Calculated properties

When the (1 1 0) facet of Nb₅Pd₄Au [#123] (t_film = 5.9 Å) is calculated with r²SCAN+SOC, the average DOS within approximately ±0.2 eV of the Fermi level is 0.771 states/eV per atom. When a (10-10) film of FePt2 (about 15 Å thick, with Os for the outermost Fe) is calculated with r2SCAN, the total magnetic moment per atom is 1.16 Bohr magnetons per atom. When a neutral Cs vacancy in CsGaSe₂ [#5] (supercell size: 32 atoms, reference: pure elements) is calculated with HSE06 (remark: doubtful: it includes the strain energy of another functional's geometry), the formation energy is 3.98 eV. When a neutral Nb vacancy in La₃NbO₇ [#63] (supercell size: 44 atoms, reference: pure elements) is calculated with PBEsol, the formation energy is 17.10 eV. When a film, in (100) orientation, of CaAgCuSi₂ (~8 Å thick, outermost Ag replaced by Pd) is calculated with PBEsol, the work function φ is 4.14 eV. When the (1 0 0) facet of BaMnP [#129] (t_film = 7.5 Å) is calculated with HSE06 (remark: doubtful), the work function φ is 2.81 eV. We ran r²SCAN+rVV10 on CaPtZnAl₂ [#107] and found that its average DOS within approximately ±0.2 eV of the Fermi level is 0.456 states/eV per atom. When a (001) film of IrGeSe (about 14 Å thick (on the ordered crystal's own axes), with Te for the outermost Se) is calculated with HSE06 (remark: doubtful: this k-mesh is coarse for a metal), the work function φ is 4.65 eV. When the (1 0 0) facet of ErPdAsP [#129] (t_film = 5.8 Å) is calculated with PBEsol, the E_surf is 1.25 J m⁻². We ran HSE06 on a neutral S vacancy in Hf₄AuC₂S [#187] (32 atoms/cell) and found that its average DOS within approximately ±0.4 eV of the Fermi level is 0.382 states/eV per atom. When the (101̄0) facet of SrAu₄CuGa₂ [#166] (t_film = 6.3 Å) is calculated with PBEsol, the E_surf is 1.02 J m⁻². We ran HSE06 on the (100) surface of Sc2AgGa2 [P4/mbm] (6.7 Å film) and found that its calculated energy band gap is 0.00 eV. When Fe₃RuZn₁₂ [#38] is calculated with PET-OMat-S (machine-learned potential) (remark: not the ground state), the V/N is 13.6 A^3/atom. When Au substituting for Ge in spinel Mg₂GeO₄ (1-in-8 replacement) is calculated with r2SCAN, the net spin magnetic moment per cell is 3 Bohr magnetons and the largest atomic spin magnetic moment is 0.980 Bohr magnetons. When a neutral monovacancy (site 2 of 2) in I [#13] (32 atoms/cell) is calculated with HSE06+D3(BJ) (remark: doubtful), the calculated largest energy gap near the Fermi level is 0.446 eV. Experiment gives undoped I (Cmce) a band gap of 1.3 eV. When the (112̄0) facet of PtNiO₂ [#166] (t_film = 8.5 Å) is calculated with HSE06 (remark: not the ground state; doubtful), the work function φ is 4.86 eV.